Pt₃P (I4̄, #82) / vdW-DF-cx / DOS within ~0.4 eV of EF 0.569 states/eV per atom
B₆N₅Sb (Cm, #8) / GFN1-xTB (tight binding) / DOS within ~0.4 eV of EF 0.084 states/eV per atom
Ge₃As₄ (P6₃/m, #176) / PBE / DOS within ~0.4 eV of EF 0.288 states/eV per atom
LaMn2Ge2 (I4/mmm), spins alternating (001) planes / PBEsol / DOS within ~0.4 eV of EF 0.653 states/eV per atom / largest local magnetic moment (spin contribution) 2.016 μ_B / energy referenced to the solution from a ferromagnetic initial guess -11.41 meV per Mn atom; vs observed: LaMn2Ge2 (I4/mmm): ordered moment 3 μB (for Mn, 2 K, neutron diffraction)
V3AlC2 (P63/mmc), on the lattice of Mo3AlC2 / LDA / DOS within ~0.4 eV of EF 0.716 states/eV per atom
KYAg₁₀ (P6/mmm, #191), uniaxial strain ∥ [11̄00]: +1.6%, transverse dimensions constant / PBEsol / DOS within ~0.4 eV of EF 0.419 states/eV per atom / elastic strain energy 1.627 meV/atom / σ_uniaxial (tensile > 0) 1.613 GPa
W₂Sn₃S₅Se₅ (P3m1, #156) / LDA / DOS within ~0.4 eV of EF 0.306 states/eV per atom
ZrTiVN₃ (P3m1, #156) / PBE / DOS within ~0.4 eV of EF 0.553 states/eV per atom
TaWMo2Si8 (Pmmm), +1.5% biaxial strain in the (100) plane / LDA (VWN) / DOS within ~0.4 eV of EF 0.222 states/eV per atom
Co2Ir2NiCu3 (P1), +1.6% biaxial strain in the (001) plane / PBE / DOS within ~0.4 eV of EF 1.135 states/eV per atom / spin polarisation in the vicinity of the Fermi level -37.71 % / largest local magnetic moment (spin contribution) 1.848 μ_B / elastic strain energy 7.594 meV/atom / mean in-plane normal stress in the tension-positive convention 5.914 GPa
germanium monoselenide (GeSe) (P6₃/mmc, #194) / SCAN / DOS within ~0.4 eV of EF 0.141 states/eV per atom
Hf2WMo3N6 (P3m1), -0.8% uniaxial strain along [0001] / r2SCAN / DOS within ~0.4 eV of EF 0.388 states/eV per atom / elastic strain energy 1.300 meV/atom / σ_uniaxial (tensile > 0) -4.773 GPa
GeSi9C2 (P3m1) / GFN1-xTB (tight binding) / DOS within ~0.4 eV of EF 0.073 states/eV per atom
PtNi₄ (C2/m, #12), treated as non-magnetic / PBEsol (remark: doubtful) / DOS within ~0.4 eV of EF 1.976 states/eV per atom
Fe₂IrPd (P4/mmm, #123), biaxially strained by +0.8% in the (001) plane / revPBE (remark: doubtful: the average over energy may be far from the value at the Fermi level itself, and can even change the other way) / DOS within ~0.4 eV of EF 0.759 states/eV per atom
Pt4SSe4Te3 (Cm), +1.2% biaxial strain in the (001) plane / vdW-DF-cx / DOS within ~0.4 eV of EF 0.295 states/eV per atom